Calculated properties

Ge3Si2Sn (P3m1, #156), biaxial ε∥ = +1%, (0001) plane by PET-OMAD-S (machine-learned potential) => average volume per atom 24 Å³ per atom
HfNZr (Cmmm, #65) by r2SCAN+SOC => average volume per atom 16 Å³ per atom
ordered NaCl0.8Br0.2 (R-3m, #166) by LDA => average volume per atom 21 Å³ per atom
ordered Sc0.5Al0.5N (R-3m, #166), +2% uniaxial deformation along [11-20] by r2SCAN => average volume per atom 10 Å³ per atom
AuGaSe2 (P3m1, #156) by PBEsol => average volume per atom 25 Å³ per atom
cuprite (Cu2O), biaxial ε∥ = +1.5%, (001) plane by PET-OMat-S (machine-learned potential) => average volume per atom 13 Å³ per atom [measured: unstrained Cu2O (Pn-3m): volume 12.97 Å³/atom (diffraction)]
Ga2MgO4 (R3m, #160) by PBE => average volume per atom 11 Å³ per atom
Mo3NbW2 (Cmm2, #35), biaxial ε∥ = +1.5%, (010) plane by PET-MAD-S 1.6 (machine-learned potential) => average volume per atom 17 Å³ per atom
rock-salt AsLa (Fm-3m, #225), biaxial ε∥ = +1.5%, (001) plane by SevenNet-l3i5 (machine-learned potential) => average volume per atom 30 Å³ per atom [measured: unstrained AsLa (Fm-3m): volume 28.72 Å³/atom (diffraction)]
InO3Sc (Pm-3m, #221) by SevenNet-0 (machine-learned potential) => average volume per atom 14 Å³ per atom
TaNbC (P3m1), -1.5% biaxial strain in the (11-20) plane by PBEsol => average volume per atom 13 Å³ per atom
HfWO5 (I4mm) by PBE => average volume per atom 20 Å³ per atom
Al3Ge2 (P4/mbm, #127) by PBE (remark: doubtful: it relaxed to a cell whose proportions differ from the given one's by over 8%) => average volume per atom 18 Å³ per atom
Ta3WO8 (P2/m) by SevenNet-l3i5 (machine-learned potential) (remark: doubtful: it relaxed to a cell whose proportions differ from the given one's by over 8%) => average volume per atom 12 Å³ per atom
BaCo2AsPO8 (R3) by PET-OMat-S (machine-learned potential) => average volume per atom 13 Å³ per atom
1T-S2Ta, under 2 GPa pressure by LDA => average volume per atom 17 Å³ per atom [measured: S2Ta (Fmm2) at ambient pressure: volume 35.06 Å³/atom (diffraction)]